DFT results

When LuB2 (P6/mmm) is measured, the volume is 11.26 Å³/atom (diffraction). Calculations on AlB2-type LuB2 (P6/mmm) with AM05 yield a cell volume per atom of 11 Å³ per atom. With BEEF-vdW, we obtain for ilmenite ferrous titanate (R-3) a net magnetization of 0.8 Bohr magnetons per atom. Experimentally, HgSb4S8 (C2/c) has a volume of 24.64 Å³/atom (diffraction). Calculations on HgSb4S8 (C2/c) with revPBE (remark: it relaxed far from the starting structure) yield a cell volume per atom of 37 Å³ per atom. Experiment gives Mn3O4 (I41/amd) an ordered moment of 3.17 μB (hausmannite, for Mn, 29 K, octahedral B' site). Calculations on hausmannite (trimanganese tetraoxide) with DFT-PBE yield a site-resolved spin magnetic moment of Mn of 3.74 μB.